DFT results

DFT-r2SCAN run on BeCdSeTe in Pmm2, +1.5% [001] uniaxial strain finished: calculated band gap = 1.39 eV
MS-B86bl run on barium silver zinc arsenide (BaAgZnAs2) in I-4m2 finished: calculated band gap = 0.00 eV
GW (G0W0 from PBEsol) run on gallium aluminum arsenide (GaAl2As3) in P3m1, (11-20) plane strained biaxially by +0.8% finished: calculated band gap = 1.74 eV
HSEsol run on intermetallic AuCuAl in P3m1 finished: calculated band gap = 0.00 eV
DFT-HSE06 run on zinc-blende cadmium(II) telluride finished: calculated band gap = 1.52 eV [lab value: band gap 1.44 eV (298 K)]
DD-r2SCANH run on Mg3HgS3Se in Cm finished: calculated band gap = 3.17 eV
DFT-HSE06 run on magnesium zinc oxide (MgZn3O4) in Pmmm finished: calculated band gap = 3.09 eV [lab value: Mg0.25Zn0.75O (alloy, wurtzite, P63mc): band gap 3.8 eV (film, 300 K, optical absorption)]
DFT-r2SCAN run on IrAsTe in Pmn2_1, (100) plane strained biaxially by +2% finished: calculated band gap = 0.00 eV
GW (G0W0 from r2SCAN) run on hcp argon in P6_3/mmc finished: calculated band gap = 13.60 eV [lab value: Ar (fcc, Fm-3m): band gap 14.19 eV]
DFT-HSE06 run on magnesium zinc oxide (MgZnO2) in P4/mmm, under an applied pressure of 5 GPa finished: calculated band gap = 3.50 eV [lab value: Mg0.5Zn0.5O (alloy): band gap 4.5 eV (film, metastable solid solution)]
PBEsol+DMFT run on intermetallic Ni4Ag in R-3m finished: calculated band gap = 0.00 eV
DFT-HSE06 run on YSc5WO12 in P1, -2% biaxial strain in the (001) plane finished: calculated band gap = 4.72 eV
DFT (LDA) run on Zn4S3Se in Cm finished: calculated band gap = 2.02 eV
r2SCAN+D3(BJ) run on In2Ga3P2As3 in R3m finished: calculated band gap = 0.54 eV
DFT-HSE06 run on Pt2CuB in P-3m1 finished: calculated band gap = 0.00 eV
DFT-HSE06 run on Ge5Si3 in Amm2 finished: calculated band gap = 0.82 eV
evGW0@r2SCAN run on ScIn2AlN4 in R3m finished: calculated band gap = 2.74 eV
optB88-vdW run on radium selenide in Fm-3m, lattice fixed to that of RaTe finished: calculated band gap = 1.81 eV
r2SCAN+rVV10 run on intermetallic V2Mn3Al in Cmmm (remark: doubtful) finished: calculated band gap = 0.00 eV
DFT-r2SCAN run on magnesium mercury oxide (MgHgO2) in R-3m finished: calculated band gap = 2.27 eV
DFT-HSE06 run on lithium magnesium tin selenide (Li2MgSnSe4) in I-4 finished: calculated band gap = 2.79 eV [lab value: Li2MgSnSe4 (orthorhombic): band gap 2.62 eV]
r2SCAN+rVV10 run on zinc-blende beryllium selenide in F-43m finished: calculated band gap = 3.06 eV [lab value: band gap 4.2 eV]
DFT-HSE06 run on intermetallic ReAg8 in I4/mmm finished: calculated band gap = 0.00 eV
DFT-HSE06 run on Nb3Se2Te4 in P3m1, under an applied pressure of 2 GPa finished: calculated band gap = 0.00 eV